First-principles data

* cuprous aluminum tetrachloride (CuAlCl₄) (space group #82), Zn-for-Cu substitution, 20% Zn doping: hybrid DFT (HSE06) computed widest band gap in the vicinity of the Fermi level 1.743 eV, computed energy separation between the highest filled and lowest empty states 1.457 eV, net magnetic moment of the simulation cell (spin only) 1 Bohr magnetons, largest single-site spin moment (m_max) 0.475 Bohr magnetons [observed: undoped CuAlCl4 (P-42c): optical gap 4.39 eV (powder, diffuse reflectance)]
* Al2 Ga1 P3 (space group #156), Ge-for-Ga substitution (site 2 of 2), 1 out of 8: DFT (PBEsol) (remark: doubtful: the moment doesn't fit the electron count, so bands are partly filled on this k-mesh) computed widest band gap in the vicinity of the Fermi level 0.724 eV, computed energy separation between the highest filled and lowest empty states 0.000 eV
* Ca3 Pd4 Sn2 (space group #12), Si-for-Sn substitution, 1 out of 8: DFT (PBEsol) energy of substitution 0.03 eV
* In2Al2AsSb3 (space group Pm), Sn substituting for In (next to 4 Sb), 1 in 8: BEEF-vdW computed widest band gap in the vicinity of the Fermi level 0.226 eV, computed energy separation between the highest filled and lowest empty states 0.000 eV